First-principles data

Calculations on SiOS [P4_1] with r2SCAN yield a volume of 18.9 A^3/atom.

With HSE06+D3, we obtain for InGe2Se [P3m1] a volume of 25.2 A^3/atom.

Calculations on (NF3)(CF4) [Cm] with r2SCAN yield a volume of 14.7 A^3/atom.

Calculations on CuGa2AsS2 [I-4m2] with r²SCAN+rVV10 yield a volume of 19.7 A^3/atom.

Calculations on AgMg2AlTe4 [I-4] with r²SCAN+rVV10 yield a volume of 31.8 A^3/atom.

With r²SCANh, we obtain for 1T-LiVS2 a volume of 16.0 A^3/atom. Measurements on it find a volume of 15.19 Å³/atom (diffraction).

Calculations on LaCuO3 [Cmce] (spin polarization neglected) with r²SCAN+U yield a volume of 13.9 A^3/atom. In experiments on LaCuO3 (P4/mmm), the volume is 11.59 Å³/atom (diffraction).

With r2SCAN, we obtain for Mg5Al6O14 [P-1] a volume of 9.3 A^3/atom.

Calculations on LiBiO2 [P2_1/c] with r²SCAN+rVV10 yield a volume of 14.4 A^3/atom. When LiBiO2 (Ibam) is measured, the volume is 14.51 Å³/atom (diffraction).

With r2SCAN, we obtain for TaW3O9F3 [R32] a volume of 14.4 A^3/atom.

Calculations on ordered Hf0.5Zr0.5Br4 [C2] with r²SCAN+rVV10 yield a volume of 30.2 A^3/atom.

With r²SCAN+U, we obtain for PdCr2F8 [P-1] a volume of 13.2 A^3/atom.